Computed values

## Ta3Hf2C5 (C2/m)
DFT-PBE results
V/N: 11.7 A^3/atom

## CrB-type VB, (001) in-plane biaxial strain of +1.5%
PET-OMat-S (machine-learned potential) results
V/N: 9.3 A^3/atom
observed: unstrained VB (Cmcm): volume = 9.16 Å³/atom (295 K, diffraction)

## Sr3Ru2MnO9 (P63mc)
PBE+U results
V/N: 13.0 A^3/atom

## ScAlN2 (P4/mmm), -1% biaxial strain in the (001) plane
DFT-PBE results
V/N: 10.1 A^3/atom

## Hf2PtNiSi2 (P21/m)
DFT-PBE results
V/N: 15.5 A^3/atom

## ordered Ba0.5Sr0.5Ga4 (C2/m), +2% [100] uniaxial strain
PET-MAD-S 1.6 (machine-learned potential) results
V/N: 21.8 A^3/atom

## AlB2-type YB2 (P6/mmm), (0001) in-plane biaxial strain of +1%
DFT-r2SCAN results
V/N: 12.3 A^3/atom
observed: unstrained YB2 (P6/mmm): volume = 12.12 Å³/atom (diffraction)

## HfWTi2Si4 (Pm)
PET-MAD-S 1.6 (machine-learned potential) results
V/N: 15.0 A^3/atom

## MnFe2Pt (Pmm2), +3% uniaxial strain along [010]
DFT-PBE results
V/N: 13.5 A^3/atom

## 4H-Ge (P63/mmc), +1% biaxial strain in the (0001) plane
Tersoff (force field) results
V/N: 23.0 A^3/atom
observed: unstrained Ge (Fd-3m): volume = 22.63 Å³/atom (diffraction)

## Sb2GeO5 (Cmc21)
DFT-PBEsol results
V/N: 14.1 A^3/atom

## BaZnO2 (P3121), (0001) in-plane biaxial strain of +1.5%
DFT-PBE results
V/N: 17.8 A^3/atom
observed: unstrained BaZnO2 (P3121): volume = 16.84 Å³/atom (diffraction)